First-principles data

| formula | space group | system | experimental value | method | remark | result |
|---|---|---|---|---|---|---|
| CoPdNi(11-20) slab | P3m1, no. 156 | 5.2 Å film | - | r²SCAN | doubtful: it includes the strain energy of another functional's geometry | surface energy 1.91 J/m2 |
| WSSe | P-6m2 | P substituting for Se, 1 in 8 | WSSe (P3m1): optical gap 1.84 eV (film, 1 layer, photoluminescence band centre) | PBE | - | calculated widest gap near the Fermi level 0.468 eV; calculated gap between filled and empty levels 0.000 eV |
| RuNi2Si6(100) slab | I4/mmm, no. 139 | 7.8 Å film | - | r²SCAN | - | work function 4.84 eV |
| NaLiCrO4 | Cmcm, no. 63 | - | - | PBE+U | doubtful: it includes the strain energy of another functional's geometry | energy of mixing from Na2CrO4 and Li2CrO4 in the Cmcm structure -5.497 meV/atom |
| V2Si3C5 | P3m1, no. 156 | neutral vacant Si site (Va_Si) (site 2 of 3), 40-atom cell, from the pure elements | - | r²SCAN | doubtful: it includes the strain energy of another functional's geometry | formation energy 6.10 eV |
| Sn2S3Se | P3m1 | P substituting for S (site 3 of 3), 1 in 12 | - | PBE+D3(BJ) | - | lattice constant a 3.747 Å; lattice constant c 11.15 Å; mean distance from the doped site to its 3 nearest neighbours 2.604 Å; change in volume per atom -2.815 % |
| rhombohedral Sb2Te3 | R-3m | neutral Sb-on-Te antisite (6-fold site), under +2% of biaxial strain in the (0001) plane, 35-atom cell | - | PBE+D3 | - | calculated gap between filled and empty levels 0.000 eV |
| SnGeSeTe(110) slab | P4mm, no. 99 | 11.8 Å film | - | TPSS | - | electron affinity 3.65 eV |
| delta-WN(11-20) slab | - | 10.0 Å film | - | PBE | - | mean distance to the nearest neighbour 2.155 Å; distance between the film's outermost nuclei 8.477 Å; shortest distance between two atoms 2.108 Å |
| CaMgF4 | Cmmm | - | - | PBE | - | formation energy -3.66 eV/atom |
| Bi3Sb3Te4Se2 | P3m1, no. 156 | neutral Sb self-interstitial (Sb_i), 36-atom cell | - | PBE+D3(BJ) | - | largest shift of a host atom 2.623 Å |
| AlNbO4(010) slab | Cmmm, no. 65 | 13.2 Å film | - | r²SCAN | - | ionization potential 7.42 eV |
| FeB-type TiSi | Pnma | (100) surface, 6.5 Å film | - | MACE-MPA-0 (machine-learned potential) | - | surface energy 2.23 J/m2 |
| La3ScO6 | R3 | - | - | SevenNet-l3i5+D3(BJ) (machine-learned potential) | - | elastic constant C44 42.78 GPa; highest zone-centre vibration of the computed cell 569.8 cm⁻¹; Poisson's ratio (Hill average) 0.325; longitudinal speed of sound in a polycrystal 5.392 km/s; transverse speed of sound in a polycrystal 2.745 km/s; elastic Debye temperature 366.5 K |
| Sn2GeSi2 | Imm2, no. 44 | As-on-Si substitution (As_Si) (site 3 of 4), 12.5% As | - | r²SCAN | - | density of states within about 0.4 eV of the Fermi level 0.143 states/eV per atom |
| LiSrIn3P4 | P-43m, no. 215 | Cd-on-In substitution (Cd_In), 16.7% Cd | - | PBEsol | doubtful | net spin moment of the cell 0.953 μB |